DFT results

When BaAu2SiS3Se (No. 5) (ordering with C2 symmetry, 40% of pairs unlike) is calculated with PET-OMat-S (machine-learned potential), the heat of formation is -0.8 eV atom⁻¹.
When C6H11I3N2O (No. 14) is calculated with PBEsol, the minimum distance from C to its nearest neighbors is 1.090 Å and the distance from C to its farthest first-shell neighbor is 1.490 Å.
When Ti4Mn3Ru (No. 47) (ε_biax = -1.6% in the (001) plane) is calculated with PBEsol, the magnetic moment per atom is 0.2 μB per atom.
When Ti5Ru3 (No. 123) (ε_biax = +0.8% in the (100) plane) is calculated with PET-OMat-S (machine-learned potential), the strain energy E_s is 2.068 meV/atom and the average in-plane normal stress (+ tensile, − compressive) is 2.690 GPa.
We ran LDA on YTi2N3 (No. 139) (remark: doubtful: the average over energy may be far from the value at the Fermi level itself, and can even change the other way) and found that its mean density of states in a window of roughly ±0.2 eV centred on E_F is 0.421 states/eV per atom.
When Mg2Cu2BiSb (No. 115) is calculated with PBEsol, the cell volume per atom is 20 Å^3/atom.
When NiAuAgIn2 (No. 156) (uniaxially strained by -2% along [11-20]) is calculated with PBEsol, the cell volume per atom is 19 Å^3/atom.
We ran HSE06 on Hf2Nb3WN6 (No. 38) and found that its cell volume per atom is 11 Å^3/atom.
When Zr2Sn (P63/mmc) (on the lattice of Ti2Sn) is calculated with HSE06, the elastic modulus C44 is 88.85 GPa, the ν (Hill average) is 0.301, the longitudinal sound speed in the polycrystalline material is 6.455 km s⁻¹, the transverse sound velocity v_t of the polycrystalline aggregate is 3.441 km s⁻¹ and the Debye temperature from elastic constants is 437.3 K.
When CsRbAgBi (No. 11) is calculated with revM11, the computed band-gap energy is 4.7 eV.
We ran PBEsol+DMFT on TaMoCo5Pt (No. 123) and found that its largest paramagnetic-state d-shell local moment at long times is 0.307 Bohr magnetons, its max. d-shell μ_inst is 1.768 Bohr magnetons and its mass enhancement m*/m is 1.539.
We ran PBEsol on TaW7 (No. 12) and found that its mean density of states in a window of roughly ±0.2 eV centred on E_F is 0.390 states/eV per atom, its VRH shear modulus G is 146.9 GPa, its VRH-averaged elastic modulus E is 380.4 GPa, its relative energy vs. the Immm polymorph is -0.47 meV/atom, its ν (Hill average) is 0.294 and its longitudinal sound speed in the polycrystalline material is 5.129 km s⁻¹.
When Au2CoSn (No. 216) is calculated with optB88-vdW, the magnetic moment per atom is 0.3 μB per atom.
We ran rev-vdW-DF2 on BI3 (P63/m) (at 8 GPa) and found that its computed band-gap energy is 1.6 eV.
We ran optB88-vdW on HfS2 (P-3m1) (on the lattice of HfSe2) and found that its lowest q = 0 optical phonon frequency ν_opt (minus sign if imaginary) is 125.3 cm⁻¹.
We ran r²SCAN on CaPb2 (R-3m) and found that its computed band-gap energy is 0.0 eV.
We ran r²SCAN on CoAg (No. 129) (remark: doubtful: it relaxed to a cell whose proportions differ from the given one's by over 8%) and found that its elastic modulus C12 is 82.90 GPa, its elastic modulus C13 is 123.9 GPa, its elastic modulus C33 is 151.8 GPa, its elastic modulus C44 is 64.72 GPa, its highest spin magnetic moment among all atomic sites is 2.006 Bohr magnetons and its M_orb for the most magnetic atomic species is 0.080 Bohr magnetons.
When ZrNbNi2Si4 (No. 99) is calculated with revTPSS, the mean density of states in a window of roughly ±0.2 eV centred on E_F is 0.704 states/eV per atom.
When C2H8ClN5O (P-1) is calculated with LDA, the computed band-gap energy is 4.4 eV.
We ran OFR2 on Sc6ZnS2 (P-62m) and found that its mean density of states in a window of roughly ±0.2 eV centred on E_F is 1.300 states/eV per atom.
We ran r²SCAN on HfCr4Al3 (P4/mmm) and found that its longitudinal sound speed in the polycrystalline material is 6.216 km s⁻¹, its transverse sound velocity v_t of the polycrystalline aggregate is 3.813 km s⁻¹ and its Debye temperature from elastic constants is 509.4 K.
When Y3Sb2Te (No. 164) is calculated with HSE06 (remark: without LO-TO splitting), the highest-frequency Γ mode without LO–TO splitting is 179 cm⁻¹.
We ran HSE06+D3 on Xe (P63/mmc) and found that its cell volume per atom is 72 Å^3/atom.
When YSc3Pd8Cu4 (No. 71) (uniaxially strained by +1.5% along [001]) is calculated with PBEsol, the mean density of states in a window of roughly ±0.4 eV centred on E_F is 0.321 states/eV per atom, the strain energy E_s is 1.371 meV/atom and the uniaxial stress (tension positive) is 2.000 GPa.
We ran LAK on Cs2HfF6 (Fm-3m) and found that its computed minimum direct band gap is 8.134 eV.
We ran HISS on TlErS2 (No. 194) and found that its computed band-gap energy is 0.0 eV.
When orthorhombic Ba2In2O5 is calculated with r²SCAN, the cell volume per atom is 17 Å^3/atom. Experimentally, it has a volume of 16.97 Å³/atom (diffraction).
When CoGeO3 (No. 63) is calculated with r²SCAN (remark: not the ground state), the heat of formation is -1.5 eV atom⁻¹.
We ran MACE-MPA-0 (machine-learned potential) on Pb5SSe2Te2 (No. 166) (ordering with R-3m symmetry, 43% of pairs unlike) and found that its compression modulus is 42 GPa.
We ran LDA on FePd (No. 166) and found that its mean density of states in a window of roughly ±0.2 eV centred on E_F is 0.801 states/eV per atom, its average electron speed at the Fermi level is 4.044 10⁵ m/s, its spin polarization ratio near the Fermi energy is -60.14 %, its highest spin magnetic moment among all atomic sites is 2.702 Bohr magnetons, its magnetocrystalline anisotropy energy (MAE, easy axis positive) is 0.038 meV/atom and its MAE density (easy axis if positive) is 0.478 MJ/m³. Experiment gives FePd (CuAu type, P4/mmm) an ordered moment of 2.9 μB (for Fe, ordered state). Experiment gives FePd (L1_0) a magnetic anisotropy constant of 1.8 MJ/m³ (298 K, uniaxial constant Ku).
When CdGeAs2 (No. 122) (at the lattice parameters of CdGeP2) is calculated with SCAN0, the computed band-gap energy is 2.1 eV. Experiment gives unstrained CdGeAs2 (I-42d) a band gap of 0.53 eV.
When TaSi7C3Ge5 (R3m) is calculated with r²SCAN, the mean density of states in a window of roughly ±0.4 eV centred on E_F is 0.170 states/eV per atom.